formula & symmetry & case & experiment & method & result \\
\hline
RuNiSi2 & P21 & - & - & SevenNet-l3i5 (machine-learned potential) & shear modulus (Hill average) 62.31 GPa; Young's modulus (Hill average) 170.4 GPa \\
rock-salt SnSe & - & (001) in-plane biaxial strain of +2% & unstrained SnSe (Fm-3m): volume = 27.27 Å³/atom (diffraction) & r2SCAN meta-GGA & volume 28.0 Å³ per atom \\
ZrOSe & P2_13 & - & - & GGA-PBEsol & lowest optical phonon at the zone centre (negative if imaginary) 131.5 cm⁻¹ \\
Ge3Zr2HfO9 & P-3m1 & - & - & PW91 & computed band gap 1.90 eV \\